First-principles data

When MoNbS$_4$ (space group Cm) is calculated with GGA-PBE (remark: doubtful: it includes the strain energy of another functional's geometry), the heat of formation is -0.9 eV per atom. When a sheet of monoclinic InSe (space group C2/m) (1 layer) is calculated with PBE+D3(BJ), the cleaving energy is 0.5 J m⁻². We ran GGA-PBEsol on Na2Ag4S3 (space group C2/m) and found that its mean atomic volume is 20 Å³ per atom. We ran r2SCAN+rVV10 on the neutral Hf vacancy (V$_\text{Hf}$) in ordered Hf$_{0.5}$Ti$_{0.5}$C (space group R$\bar{3}$m) (28-atom supercell, elemental reference states) (remark: doubtful: it includes the strain energy of another functional's geometry) and found that its energy of formation is 9.5 eV. We ran GGA-PBE on IrMgMn$_2$ (space group Ama2) (remark: not the ground state) and found that its theoretical band gap is 0.0 eV. When a neutral H interstitial defect (H$_\text{i}$) in L-antimony(III) oxyfluoride (supercell of 24 atoms) is calculated with r2SCAN+D3(BJ), the maximum host-atom displacement Δr$_{max}$ is 1.308 angstrom. When a sheet of ScSbSe2Te is calculated with HSE (remark: doubtful), the E$_{vac}$ − E$_{VBM}$ is 6.5 eV. We ran r²SCAN on ordered Cu$_2$Sb$_{0.25}$As$_{0.75}$ (space group Amm2) and found that its N(E) within ~0.4 eV of E$_F$ is 0.304 states/eV per atom. When the neutral O vacancy (V$_\text{O}$) (site 3 of 4) in CsH$_4$LiO$_5$S (space group Cm) (supercell of 24 atoms) is calculated with r²SCAN, the theoretical largest gap near E$_F$ is 4.747 eV and the theoretical electronic gap between occupied and empty levels is 4.747 eV. When the neutral B vacancy (V$_\text{B}$) in BC$_7$Cs (space group Amm2) (36-atom supercell, elemental reference states) is calculated with PW91 (remark: doubtful: it includes the strain energy of another functional's geometry), the energy of formation is 6.5 eV. We ran r²SCAN on O$_6$PbSrTiZr (space group I$\bar{4}$) (remark: doubtful: the cell and its end members may not have kept one structure) and found that its mixing enthalpy with respect to I4/m Sr$_2$ZrTiO$_6$ and I4/m Pb$_2$ZrTiO$_6$ is -0.671 meV/atom. We ran DFT-LDA on Cu substituting for Cd in Mg2CdZnO4 (space group R3m) (1 in 4) (remark: doubtful) and found that its total spin magnetic moment of the cell is 0.000 μ_B and its largest atomic spin magnetic moment is 0.000 μ_B. When a neutral Si vacancy (next to 1 C) in CSi3 (space group Fmm2) (32-atom cell) is calculated with GGA-PBE, the maximum host-atom displacement Δr$_{max}$ is 0.443 angstrom. We ran GGA-PBEsol on Ga substituting for Hf in Mg2GeHfO6 (space group R3) (1 in 4) and found that its total spin magnetic moment of the cell is 1 μ_B and its largest atomic spin magnetic moment is 0.083 μ_B. When a (110)-oriented slab of platinum dialuminide (thickness of about 8 Å, with substitution of the outermost Al by Ni) is calculated with GGA-PBEsol, the workfunction is 5.0 eV. When PbS (Fm-3m) is measured, the volume is 26.15 Å³/atom (diffraction). When rock-salt lead sulfide (space group Fm$\bar{3}$m) is calculated with DFT-LDA, the mean atomic volume is 25 Å³ per atom. When Sn4SeS7 (space group P3m1) is calculated with PBE+D3, the minimum optical phonon frequency ω$_{min}$ at the Γ point (imaginary modes negative) is 69.05 cm^-1. When substitutional Ag (Ag$_\text{Sc}$) in face-centered cubic scandium (1 in every 27 substituted) is calculated with optB88-vdW (remark: doubtful: the k-mesh, or the interpolation on it, may be too coarse), the N(E) within ~0.4 eV of E$_F$ is 1.763 states/eV per atom. When AsGePZn (space group I2$_1$2$_1$2$_1$) is calculated with r²SCAN, the mean atomic volume is 21 Å³ per atom. When Si substituting for P (4-fold site) in MoP2 (space group Cmc21) (1 in 24) is calculated with DFT-LDA, the N(E) within ~0.4 eV of E$_F$ is 0.210 states/eV per atom. We ran r²SCAN on V substituting for W in W2B (space group I4/mcm) (1 in 16) and found that its N(E) within ~0.4 eV of E$_F$ is 0.502 states/eV per atom. When YSc2InN4 (space group R-3m) is calculated with HSE, the theoretical largest gap near E$_F$ is 1.726 eV and the theoretical electronic gap between occupied and empty levels is 1.726 eV. When CsAu (Pm-3m) is measured, a = 4.263 Å (X-ray diffraction) and the density is 7.065 g/cm³ (CsCl type). We ran r²SCAN on CsCl-type cesium auride and found that its lattice parameter a is 4.280 angstrom, its ρ is 6.985 g cm⁻³, its mean NN distance is 3.707 angstrom and its average distance d$_{avg}$ from Cs to the 8 nearest atoms is 3.707 angstrom. We ran WC on a (11$\bar{2}$0) slab of ordered ZnS$_{0.5}$Se$_{0.5}$ (space group R3m) (5.9 Å slab) and found that its theoretical minimum vertical band gap is 2.159 eV.